{"formula": "scandium aluminum gallium oxide Sc3AlGa4O12", "sg": "No. 146", "xc": "SevenNet-l3i5 (machine-learned potential)", "transverse speed of sound in a polycrystal [km/s]": 3.897, "elastic Debye temperature [K]": 592.3}
{"formula": "hafnium tantalum tungsten carbide HfTa2W3C6", "sg": "No. 6", "xc": "DFT (LDA)", "remark": "doubtful: it includes the strain energy of another functional's geometry", "formation energy [eV/atom]": -0.3}
{"formula": "open-framework Si (Si24)", "sg": "Cmcm", "case": "neutral Si vacancy (site 3 of 3), 60-atom cell, from the pure elements", "xc": "Stillinger-Weber (force field)", "formation energy [eV]": 3.0}
{"formula": "(11-20)-oriented rhombohedral perovskite CsGeBr3 surface", "case": "16.0 Å thick film", "xc": "DFT-PBE", "mean distance to the nearest neighbour [Å]": 2.799, "distance between the film's outermost nuclei [Å]": 15.20, "shortest distance between two atoms [Å]": 2.519}
{"formula": "(100)-oriented PtGeSe surface", "sg": "No. 29", "case": "12.0 Å thick film", "xc": "PET-MAD-S 1.6 (machine-learned potential)", "surface energy [J/m2]": 1.0}
{"formula": "niobium sulfide NbS", "sg": "No. 187", "case": "(11-20) surface, 6.5 Å thick film", "xc": "MS2", "remark": "doubtful: it includes the strain energy of another functional's geometry", "surface energy [J/m2]": 1.3}
{"formula": "ScInGa3AlN6", "sg": "Cm", "xc": "AM05", "energy of mixing from In2Ga3AlN6 and Sc2Ga3AlN6 in the Cm structure [meV/atom]": -8.969}
{"formula": "niobium boride Nb3B2", "sg": "No. 127", "case": "(100) surface, 12.4 Å thick film", "xc": "DFT-PBE", "density of states within about 0.2 eV of the Fermi level [states/eV per atom]": 0.522}
{"formula": "M-NbYO4", "case": "neutral V_O defect (4-fold site), 24-atom supercell, referenced to the pure elements", "xc": "DFT (r2SCAN)", "formation energy [eV]": 6.2}
{"formula": "Ga7P4As3", "sg": "No. 146", "case": "neutral V_Ga defect (site 3 of 3), 42-atom supercell, referenced to the pure elements", "xc": "DFT (LDA)", "remark": "doubtful: it includes the strain energy of another functional's geometry", "formation energy [eV]": 4.2}
{"formula": "hcp Cu", "sg": "P63/mmc", "case": "(0001) surface, 16.5 Å film", "xc": "MS2", "remark": "doubtful: it includes the strain energy of another functional's geometry", "surface energy [J/m2]": 1.7, "experimental value": "Cu (Fm-3m): mean surface energy 1.725 J/m² (crystal-vapour)"}
{"formula": "CdI2-type PtSe2", "case": "2D sheet, 2-layer slab", "xc": "DFT-PBE", "electron affinity [eV]": 4.4}
{"formula": "SnSi5Ge6", "sg": "No. 6", "case": "P_Ge defect (site 1 of 6), on 1 of 12 sublattice sites", "xc": "DFT (r2SCAN)", "lattice constant a [Å]": 6.911, "lattice constant b [Å]": 3.982, "lattice constant c [Å]": 9.678, "mean distance from the doped site to its 4 nearest neighbours [Å]": 2.381, "change in volume per atom [%]": -0.945}
{"formula": "(100)-oriented PdFeAs2Se2 surface", "sg": "No. 4", "case": "5.8 Å thick film", "xc": "DFT-PBEsol", "remark": "doubtful", "mean distance to the nearest neighbour [Å]": 2.300, "distance between the film's outermost nuclei [Å]": 4.138, "shortest distance between two atoms [Å]": 2.246}
{"formula": "molybdenum ruthenium nitride Mo2RuN3", "sg": "No. 9", "case": "neutral V_Mo defect (site 2 of 2), 36-atom supercell, referenced to the pure elements", "xc": "DFT (r2SCAN)", "formation energy [eV]": 1.0}
{"formula": "LiGeTaO5", "sg": "Pnma", "xc": "SevenNet-l3i5 (machine-learned potential)", "volume [Å³/atom]": 13, "experimental value": "LiGeTaO5 (C2/c): volume 12.59 Å³/atom (diffraction)"}